Simulation summary

HfBaP$_{2}$ in P4/nmm by DFT (r2SCAN) => volumetric mass density 5.55 g/cm³, ΔE vs. competing phases 22 meV atom⁻¹, cohesive energy per atom 5.13 eV atom⁻¹, DOS at the Fermi level 0.05 per eV per atom
Au$_{3}$Ta$_{8}$C$_{4}$ in P-3m1, (0001) facet, slab: large by RPBE => adsorption energy of atomic hydrogen at the GGA-RPBE level 0.21 eV
Zr$_{4}$ON$_{3}$ in Pm-3m, (210) facet by DFT-PBEsol => surface energy γ 2.2 J m-2
rock-salt SrTe in Fm-3m by G0W0 from r2SCAN => calculated fundamental band gap from G₀W₀ 3.29 eV [lab value: smallest direct gap 3.6 eV (optical spectroscopy)]
Mo$_{3}$Ta$_{4}$S$_{14}$ in R3 by DFT (r2SCAN) => B$_{0}$ 42 GPa
GaPd$_{3}$Sc$_{2}$ in P-3m1 by DFT (r2SCAN) => volumetric mass density 7.99 g/cm³, ΔE vs. competing phases 24 meV atom⁻¹, cohesive energy per atom 4.74 eV atom⁻¹, DOS at the Fermi level 0.54 per eV per atom
K2Si2O5 in I4/m by DFT (r2SCAN) => calculated energy band gap 4.6 eV
Mg$_{2}$LaPN$_{4}$ in I-42m by hybrid DFT (HSE06) => volume 12 Å3/atom
Hf31RuO64 in P-42m by hybrid DFT (HSE06) => calculated energy band gap 3.5 eV
Al$_{4}$Zn$_{7}$Cd$_{3}$Se$_{15}$ in P1 by DFT (r2SCAN) => volume 25 Å3/atom
PbBiO$_{5}$N in C222$_{1}$ by hybrid DFT (HSE06) => calculated energy band gap 3.9 eV
Ga$_{2}$Hg$_{3}$S$_{6}$ in P2$_{1}$, without spin polarization by DFT (r2SCAN) => volume 24 Å3/atom
Bi$_{2}$O$_{3}$ (bismuth oxide) in C2 by DFT (r2SCAN) => net magnetization 0.0 μB/atom
BaLaH3O in P4/nmm by r2SCAN+rVV10 => net magnetization 0.0 μB/atom
ScTe$_{2}$ in P-3m1 by r2SCAN+rVV10 => calculated energy band gap 0.0 eV
Cd$_{2}$Ca$_{3}$As$_{2}$Se$_{2}$ in R-3m by G0W0 from r2SCAN (with r2SCAN's spin-orbit coupling added) => calculated direct QP gap (G₀W₀+SOC) 2.07 eV, calculated energy difference between the lowest direct and fundamental quasiparticle gaps (G₀W₀ including spin–orbit coupling) 0.01 eV
Zn$_{3}$Cd$_{2}$Ca in Cmmm by DFT (r2SCAN) => shear elastic modulus 36 GPa, Young's modulus 91 GPa
WYB$_{4}$ in Pbam by hybrid DFT (HSE06) => calculated energy band gap 0.4 eV
Ga$_{2}$Cu$_{2}$GeSiS$_{8}$ in C2 by hybrid DFT (HSE06) => calculated direct band gap 2.97 eV, calculated E$_{gap}$ with SO coupling 2.96 eV, volumetric mass density 3.67 g/cm³, ΔE vs. competing phases 26 meV atom⁻¹
TiScCuSe$_{2}$S$_{2}$ in P4$_{1}$22 by hybrid DFT (HSE06) => calculated energy band gap 0.6 eV
PaTlO$_{3}$ in Pm-3m, (100) facet by r2SCAN+rVV10 => surface energy γ 1.0 J m-2
Mg2C3 in C2/m by DFT (r2SCAN) => electron density-of-states effective mass 0.53 m₀, hole density-of-states effective mass 2.23 m₀, minimum energy separation to the next conduction band for states near the CBM 0.49 eV, smallest principal value of the conduction-band effective mass tensor 0.17 m₀, heaviest principal electron mass 1.54 m₀, energy separation between the CBM and the opposite-spin conduction band edge 0.00 eV
Pt$_{15}$Mo$_{4}$Ti$_{13}$N$_{6}$ in Pm-3m by DFT (r2SCAN) => net magnetization 0.0 μB/atom
Zn$_{3}$MgO$_{4}$ in Pmn2$_{1}$ by a learned potential, harmonic, on a structure that the potential relaxed and DFT didn't => MLIP-predicted lowest ω$_{opt}$(Γ) (< 0 if imaginary) 100 cm⁻¹, highest Γ-point phonon frequency without LO-TO splitting (machine-learning potential) 588 cm⁻¹, MLIP-predicted frequency of the softest cell-doubling mode (negative for an unstable mode) 76 cm⁻¹, most negative phonon frequency (MLIP, 0 if no imaginary modes) 0 cm⁻¹, phonon ω$_{max}$ (MLIP) 679 cm⁻¹, average phonon frequency from a machine-learning interatomic potential 353 cm⁻¹
TiNiF$_{8}$ in Imm2 by hybrid DFT (HSE06) => calculated energy band gap 3.4 eV
AlIr$_{5}$Ta$_{4}$ in P2/m, (001) facet by the study of adsorption in BEEF-vdW (on RPBE's structures) => BEEF-vdW error estimate for E$_{ads}$(H) 0.08 eV, BEEF-vdW ensemble standard deviation of the OH adsorption energy 0.31 eV, BEEF-vdW ensemble uncertainty in the adsorption energy difference between H and OH 0.33 eV
GeSi$_{11}$C$_{12}$ in P31m by r2SCAN+rVV10 => formation enthalpy -0.3 eV atom⁻¹
Co$_{2}$MnV$_{2}$Si in I4$_{1}$/amd by DFT (r2SCAN) => volume 12 Å3/atom
Pd$_{5}$Mg$_{4}$Sb$_{4}$ in P-4m2 by r2SCAN+rVV10 => B$_{0}$ 99 GPa
double perovskite NbSmSr$_{2}$O$_{6}$, (10-1) facet by DFT (r2SCAN) => surface energy γ 1.1 J m-2
IrSr$_{3}$O$_{6}$ in R-3c by DFT (r2SCAN) => volume 15 Å3/atom
TiSO$_{7}$Se in P-3 by r2SCAN+rVV10 => net magnetization 0.0 μB/atom